## WTiO4 (Cmmm), -0.75% biaxial strain in the (001) plane
PBEsol results
lattice constant a: 6.578 Å
lattice constant b: 6.806 Å
lattice constant c: 2.857 Å
density: 7.678 g/cm³
mean distance to the nearest neighbour: 1.962 Å
shortest distance from Ti to its first shell of neighbours: 1.958 Å

## Ga2AsSb (Pmn21)
PBEsol results
lattice constant a: 4.167 Å
lattice constant b: 8.356 Å
lattice constant c: 5.866 Å
density: 5.465 g/cm³
mean distance to the nearest neighbour: 2.496 Å

## Al4P2AsSb (P-42m)
r2SCAN results
lattice constant a: 5.696 Å
lattice constant c: 5.704 Å
density: 3.289 g/cm³
mean distance to the nearest neighbour: 2.441 Å

## Sn3SeO6 (P-1), -0.8% biaxial strain in the (001) plane
rev-vdW-DF2 results
lattice constant a: 5.572 Å
lattice constant b: 7.176 Å
lattice constant c: 8.348 Å
density: 5.409 g/cm³
mean distance to the nearest neighbour: 1.937 Å
shortest distance from Sn to its first shell of neighbours: 2.162 Å

## NbW2Mo3 (Cmm2)
r2SCAN results
lattice constant a: 3.177 Å
lattice constant b: 4.505 Å
lattice constant c: 13.51 Å
density: 12.86 g/cm³
mean distance to the nearest neighbour: 2.728 Å
shortest distance from Mo to its first shell of neighbours: 2.709 Å

## La2Ni2I (P-6m2)
PBEsol results
lattice constant a: 4.062 Å
lattice constant c: 8.697 Å
density: 6.977 g/cm³
mean distance to the nearest neighbour: 2.817 Å
experiment: a = 4.139, c = 8.814 Å (296 K, X-ray diffraction)

## Sr4V2TlO9 (Fmm2)
PBE+U results
lattice constant a: 5.522 Å
lattice constant b: 30.46 Å
lattice constant c: 5.534 Å

## CaAl2Si2-type BaCd2As2 (P-3m1)
r2SCAN results
lattice constant a: 4.546 Å
lattice constant c: 7.739 Å
density: 6.138 g/cm³
mean distance to the nearest neighbour: 2.866 Å
experiment: a = 4.513, c = 7.674 Å

## Ge (germanium) (Ia-3)
LDA results
lattice constant a: 6.883 Å
density: 5.917 g/cm³
mean distance to the nearest neighbour: 2.433 Å
experiment: a = 6.932 Å (BC8, 298 K, metastable, recovered from high pressure, powder X-ray diffraction), density = 5846 kg/m³, or 5.846 g/cm³ (δ, cubic, metastable, decompressed from high pressure)

## MoSeTe, sheet
PBE results
lattice constant a: 3.433 Å
lattice constant b: 5.929 Å
mean distance to the nearest neighbour: 2.603 Å
height between the outermost atoms: 3.655 Å

## HfTa3Si4 (Pmm2), at 7.5 GPa
PBE results
lattice constant a: 3.252 Å
lattice constant b: 8.044 Å
lattice constant c: 4.848 Å
density: 10.92 g/cm³
mean distance to the nearest neighbour: 2.651 Å
shortest distance from Hf to its first shell of neighbours: 2.699 Å

## Ge7Si (P3m1)
LDA results
lattice constant a: 3.951 Å
lattice constant c: 12.97 Å
density: 5.082 g/cm³
mean distance to the nearest neighbour: 2.412 Å

## PdTaNbS6, atomically thin sheet
LDA results
lattice constant a: 3.201 Å
lattice constant b: 17.81 Å
mean distance to the nearest neighbour: 2.374 Å
height between the outermost atoms: 3.646 Å

## CuAu-I ordered GaInAs2 (P-4m2)
PBEsol results
lattice constant a: 4.148 Å
lattice constant c: 5.903 Å
density: 5.467 g/cm³
mean distance to the nearest neighbour: 2.513 Å
shortest distance from As to its first shell of neighbours: 2.480 Å
longest distance from As to its first shell of neighbours: 2.615 Å

## Sn2Ge3Se2Te3 (Cm), -3% biaxial strain in the (001) plane
PBEsol results
lattice constant a: 21.32 Å
lattice constant b: 4.053 Å
lattice constant c: 6.012 Å
density: 6.480 g/cm³
mean distance to the nearest neighbour: 2.771 Å
shortest distance from Sn to its first shell of neighbours: 2.835 Å

## Eu2Pt5Pd2In16 (Cmmm)
PBE+U results
lattice constant a: 12.30 Å
lattice constant b: 20.53 Å
lattice constant c: 4.546 Å

## PtRuCuAl (Pmmm), at 9 GPa
PBEsol results
lattice constant a: 3.080 Å
lattice constant b: 4.073 Å
lattice constant c: 4.050 Å
density: 12.64 g/cm³
mean distance to the nearest neighbour: 2.544 Å
mean distance from the Ru site to its 12 nearest neighbours: 2.656 Å

## WMoSe2Te2 (P-6m2), -1.2% biaxial strain in the (0001) plane
PBE+D3(BJ) results
lattice constant a: 3.335 Å
lattice constant c: 13.32 Å
density: 8.970 g/cm³
mean distance to the nearest neighbour: 2.616 Å
shortest distance from Se to its first shell of neighbours: 2.545 Å
longest distance from Se to its first shell of neighbours: 2.545 Å

## TlBi2 (P6/mmm)
PBEsol results
lattice constant a: 5.591 Å
lattice constant c: 3.391 Å
density: 11.26 g/cm³
mean distance to the nearest neighbour: 3.282 Å
experiment: a = 5.68, c = 3.37 Å (hexagonal AlB2-type, powder XRD)

## Ti3CrCN3 (Cm), -1% uniaxial strain along [001]
r2SCAN results
lattice constant a: 9.926 Å
lattice constant b: 3.009 Å
lattice constant c: 5.117 Å
density: 5.508 g/cm³
mean distance to the nearest neighbour: 2.073 Å
shortest distance from Ti to its first shell of neighbours: 2.053 Å

## LaFeO3 (lanthanum orthoferrite) (Pm-3m)
PBEsol results
lattice constant a: 3.807 Å
density: 7.303 g/cm³
mean distance to the nearest neighbour: 2.061 Å
shortest distance from Fe to its first shell of neighbours: 1.904 Å
longest distance from Fe to its first shell of neighbours: 1.904 Å
experiment: LaFeO3 (orthorhombic perovskite, Pbnm setting, Pnma): density = 6.656 g/cm³ (X-ray density)

## CdHgZn2S4 (P3m1)
PBE results
lattice constant a: 4.013 Å
lattice constant c: 13.30 Å
density: 5.122 g/cm³
mean distance to the nearest neighbour: 2.415 Å

## Mg2TiGeO6 (R3)
PBEsol results
lattice constant a: 5.018 Å
lattice constant c: 13.78 Å
density: 4.397 g/cm³
mean distance to the nearest neighbour: 1.902 Å

## NaYBi6 (P4/mmm), +2.25% uniaxial strain along [001]
PBEsol results
lattice constant a: 4.774 Å
lattice constant c: 10.21 Å
density: 9.743 g/cm³
mean distance to the nearest neighbour: 3.376 Å
shortest distance from Na to its first shell of neighbours: 3.376 Å
longest distance from Na to its first shell of neighbours: 3.509 Å

## Fe3Co7 (Amm2), -1% biaxial strain in the (001) plane
PBEsol results
lattice constant a: 4.003 Å
lattice constant b: 2.426 Å
lattice constant c: 21.50 Å
density: 9.227 g/cm³
mean distance to the nearest neighbour: 2.426 Å
shortest distance from Fe to its first shell of neighbours: 2.426 Å

## PdNiSi2 (P21/m)
PBEsol results
lattice constant a: 5.321 Å
lattice constant b: 3.416 Å
lattice constant c: 5.824 Å
density: 6.941 g/cm³
mean distance to the nearest neighbour: 2.327 Å
β of the conventional cell: 90.47 °

## ZrTaTi6Si8 (Pmm2)
r2SCAN results
lattice constant a: 3.638 Å
lattice constant b: 7.624 Å
lattice constant c: 8.686 Å
density: 5.404 g/cm³
mean distance to the nearest neighbour: 2.625 Å

## NbWS2Se2 (P3m1)
PBE+D3(BJ) results
lattice constant a: 3.286 Å
lattice constant c: 12.31 Å
density: 7.197 g/cm³
mean distance to the nearest neighbour: 2.479 Å

## TiS (P63/mmc), -0.5% uniaxial strain along [0001]
PBE results
lattice constant a: 3.264 Å
lattice constant c: 6.432 Å
density: 4.474 g/cm³
mean distance to the nearest neighbour: 2.477 Å
shortest distance from Ti to its first shell of neighbours: 2.477 Å
longest distance from Ti to its first shell of neighbours: 2.477 Å
experiment: unstrained TiS (P63/mmc): a = 3.3, c = 6.44 Å (diffraction); unstrained TiS (hexagonal, P63/mmc): density = 4.46 g/cm³ (theoretical density)

## Co3Ni (P2/m), +1.5% uniaxial strain along [001]
PBEsol results
lattice constant a: 4.246 Å
lattice constant b: 2.442 Å
lattice constant c: 8.048 Å
density: 9.372 g/cm³
mean distance to the nearest neighbour: 2.440 Å
shortest distance from Ni to its first shell of neighbours: 2.442 Å

## SrLaFe2O6 (P4/mmm), -1% uniaxial strain along [001]
PBEsol results
lattice constant a: 3.814 Å
lattice constant c: 7.544 Å
density: 6.571 g/cm³
mean distance to the nearest neighbour: 2.046 Å
shortest distance from La to its first shell of neighbours: 2.633 Å
longest distance from La to its first shell of neighbours: 2.697 Å

## VPtTe4 (P2/m), +2.4% biaxial strain in the (001) plane
PBEsol results
lattice constant a: 5.838 Å
lattice constant b: 3.920 Å
lattice constant c: 6.673 Å
density: 8.226 g/cm³
mean distance to the nearest neighbour: 2.691 Å
shortest distance from V to its first shell of neighbours: 2.678 Å